| crystal | space group | case | theory | remark | result | measured |
|---|---|---|---|---|---|---|
| alpha-LiZnPO4 | - | - | PBE+D3 | - | unit-cell edge length a 17.312 Å; unit-cell edge length b 9.749 Å; c 17.077 Å; β angle 111.25 deg | - |
| CrS | C2/c | - | HSEsol | - | unit-cell edge length a 3.862 Å; unit-cell edge length b 5.835 Å; c 6.069 Å; β angle 102.67 deg | - |
| fergusonite LaNbO4 | C2/c | on the r2SCAN+D4 structure | DFT (r2SCAN) | of the electrons alone, at long wavelengths | refractive index 2.11; birefringence 0.0954 | refractive index = 2.087 (at 589 nm, least principal value) |
| BaCuB2O5 | #5 | - | r²SCAN+U | - | formation energy from the elements -2.49 eV/atom | - |
| In4Te3 | #58 | - | LAK | it relaxed far from the starting structure | unit-cell edge length a 13.447 Å; unit-cell edge length b 17.299 Å; c 4.521 Å | a = 12.756, b = 15.63, c = 4.441 Å (diffraction, on the paper's own axes) |
| Tl2TeI6 | #14 | structure relaxed with r2SCAN+rVV10 | B3LYP | it relaxed far from the starting structure | computed electronic band gap 2.45 eV | optical gap = 1.47 eV (optical) |
| rock-salt EuS | Fm-3m | - | PBE0 | - | ω_TO(Γ) 169 cm-1 | zone-centre TO phonon = 178.4 cm⁻¹ (cubic, IR measurement) |
| Rb2ZrF6 | #164 | - | r²SCAN+D4 | the highest polar mode's | ω_TO(Γ) 501 cm-1 | - |